DFT results

Q: What does r2SCAN+rVV10 give for ReSn7Zn8Cu8Ag8Se32 (space group I-4)?
A: The E_f is -0.4 eV atom⁻¹.

Task: estimate the r2SCAN meta-GGA result for GaHg2AgSe4 (space group I-42m).
Answer: mass density 6.84 g/cm3, decomposition energy (negative if stable) 6 meV/atom, cohesive energy of the solid 2.49 eV atom⁻¹ and Fermi-level density of states 0.00 per eV per atom

Q: What does r2SCAN meta-GGA give for Cu3Ir (space group Pm-3m)?
A: The ⟨γ⟩_Wulff is 1.967 J/m2, the fraction of the Wulff shape covered by the predominant {hkl} family is 59 %, the flatness of the equilibrium crystal shape is 1, the elongation of the equilibrium crystal shape is 1, the sphericity Ψ of the equilibrium particle shape is 0.94 and the formation energy of a 5-nanometer particle is 0.300 eV atom⁻¹.

Q: What does HSE06 hybrid DFT give for Sn2Te3O8 (space group Cmcm)?
A: The theoretical bandgap is 3.4 eV.

Q: What does r2SCAN meta-GGA give for RhAl15Ge16O48 (space group P312)?
A: The B_0 is 145 GPa.

Task: estimate the r2SCAN+rVV10 result for NiY5S4 (space group C2/m) (remark: 81% if the elements aren't told apart).
Answer: fraction of the Wulff shape covered by the predominant {hkl} family 53 %

Task: estimate the r2SCAN meta-GGA result for MgPdF6 (space group R-3).
Answer: volume per atom 12 Å^3/atom
Measurements on it find a volume of 12.06 Å³/atom (diffraction).

Task: estimate the r2SCAN meta-GGA result for anti-CdI2-type tantalum hemicarbide (01-11) (remark: on (01−11), next to Ta).
Answer: r²SCAN barrier height ΔE‡ for dissociating adsorbed H2O 0.18 eV, H2O dissociated-state energy with the fragments next to each other (r2SCAN meta-GGA) -2.65 eV and energy of the H2O dissociation transition state with the r2SCAN functional -0.668 eV

Task: estimate the an optimally tuned hybrid (PBE-based) result for SnIn2ZnO6 (space group Ibca).
Answer: tuned amount of Fock exchange in the short range 22.8 % and WF spread Ω for the orbital used to tune the hybrid 1.30 Å²

Task: estimate the r2SCAN meta-GGA result for AlBiO3 (space group R3m).
Answer: magnetic moment per atom 0.0 μ_B/atom

Task: estimate the r2SCAN meta-GGA result for ordered Sn0.75Ge0.25 (space group P-4m2).
Answer: shear modulus 29 GPa and Young's modulus E 73 GPa

Q: What does r2SCAN meta-GGA give for Sn3Sr2O8 (space group C2/m)?
A: The mass density is 5.64 g/cm3 and the cohesive energy of the solid is 5.10 eV atom⁻¹.

Task: estimate the r2SCAN meta-GGA result for Zr5N2 (space group C2/c).
Answer: surface energy of the most stable facet and termination in the N-rich limit 1.76 J/m2 and Φ (lowest-energy face, lowest-energy termination, N-rich limit) 3.65 eV

Task: estimate the r2SCAN+U result for Na3Co(CO3)(PO4) (space group P21/m).
Answer: volume per atom 12 Å^3/atom
Experimentally, it has a volume of 11.65 Å³/atom (300 K, diffraction).

Q: What does a hydrogen-like model (on r2SCAN+rVV10's band mass) give for Cl incorporated on the S sublattice in TlBS2 (space group R-3m) (remark: a hydrogen-like estimate)?
A: The distance of the deepest charge transition level from the closer band edge, calculated with HSE06 is 0.12 eV and the HSE06 dopant donor ionization energy E_C − E_D is 0.12 eV.

Task: estimate the r2SCAN meta-GGA result for GaBiO4 (space group Cmmm).
Answer: B_0 181 GPa